DFT results

tetragonal WSiO4 (110) surface (I4_1md), 4.3 Å thick film | DFT (PBE) | electron affinity 5.14 eV
tetragonal KNa2AsO4 (100) surface (I-42m), 14.3 Å thick film | r2SCAN meta-GGA | calculated band gap 3.90 eV
hexagonal TaSiC2 (P6_3mc) | vdW-DF-cx (remark: doubtful: it includes the strain energy of another functional's geometry) | energy of formation 0.07 eV per atom
TaNbN2 (Imm2), S substituting for N (next to 4 Nb and 2 Ta), 1 in 16 | DFT (PBE) | density of states within about 0.4 eV of the Fermi level 0.102 states/eV per atom
B19 WIr (100) surface (Pmma), 8.9 Å thick film | DFT (PBEsol) | work function 5.14 eV
γ-MoC (P-6m2) | DFT-LDA | density of states within about 0.2 eV of the Fermi level 0.213 states/eV per atom | mean Fermi velocity 5.610 10⁵ m/s
zinc-blende germanium carbide (F-43m) | DFT (PBEsol) | calculated widest gap near the Fermi level 1.665 eV | calculated gap between filled and empty levels 1.665 eV
delta-tungsten mononitride (11-20) surface (P-6m2), 7.1 Å thick film | DFT (PBEsol) | density of states within about 0.2 eV of the Fermi level 0.627 states/eV per atom
rhombohedral ordered Mg0.375Cd0.125Zn0.5O (R-3m) | SevenNet-l3i5 (machine-learned potential) | volume 10.5 Å³ per atom
γ-HMnO2 | DFT (PBEsol) | largest spin moment on one atom 2.987 μB
Mg2ZnO3 (P-3m1), (10-10) surface, 10.4 Å film | r2SCAN+D4 | ionization potential 4.02 eV
3R-MoTe2 (R3m) | rev-vdW-DF2 | energy of formation -0.22 eV per atom [observed: MoTe2 (P21/m): formation enthalpy = -84 kJ/mol (powder, 298.15 K, quoted from O'Hare and Hope)]
monoclinic W3S5Te (Cm), 2D sheet, 1 layer thick | PET-OMat-S+D3(BJ) (machine-learned potential) | cleavage energy 0.51 J/m²
monoclinic Ti2Mo3 (100) surface (C2/m), 6.3 Å thick film | RPBE (remark: doubtful: it includes the strain energy of another functional's geometry) | surface energy 2.34 J/m²
orthorhombic HfTa2C3 (Immm) | r2SCAN+rVV10 (remark: doubtful: it includes the strain energy of another functional's geometry) | energy of formation -0.92 eV per atom
orthorhombic ThWB4 (010) surface (Cmmm), 4.8 Å thick film | r2SCAN meta-GGA | work function 3.19 eV
rhombohedral tantalum disulphide (TaS2) (R-3m), As replacing S (site 1 of 2), substitution level 1/16 | DFT-LDA | density of states within about 0.4 eV of the Fermi level 0.449 states/eV per atom
orthorhombic Au2SnTe3 (100) surface (Imm2), 9.1 Å thick film | DFT (PBE) (remark: doubtful: it includes the strain energy of another functional's geometry) | surface energy 0.21 J/m²
Ba5Al5Pb (P-6m2), neutral Al vacancy (4-fold site), 33-atom cell | MS2 | density of states within about 0.4 eV of the Fermi level 0.422 states/eV per atom
trigonal ordered Mg0.5Cd0.5Se (P3m1), Sb replacing Cd, substitution level 1/9 | DFT-LDA (remark: doubtful: the moment doesn't fit the electron count, so bands are partly filled on this k-mesh) | net spin moment of the cell 0.750 μB | largest spin moment on one atom 0.384 μB
t-zirconium(IV) oxide (100) surface, 5.4 Å thick film | DFT (PBE) | ionization potential 4.95 eV
trigonal GeBi2Sb2Te7 (P3m1), Pb replacing Bi (site 1 of 2), substitution level 1/6 | r2SCAN meta-GGA (remark: doubtful: it includes the strain energy of another functional's geometry) | substitution energy -0.05 eV
trigonal WSSe (P-3m1), 2D sheet, 2 monolayers | DFT-LDA (remark: doubtful) | mean electron mass 0.56 electron masses
Ga3Al2As5 (R3m), neutral Al vacancy (site 2 of 2), 40-atom cell | DFT (PBE) | mean outward shift of the defect site's first shell of neighbours -0.160 Å | largest shift of a host atom 0.271 Å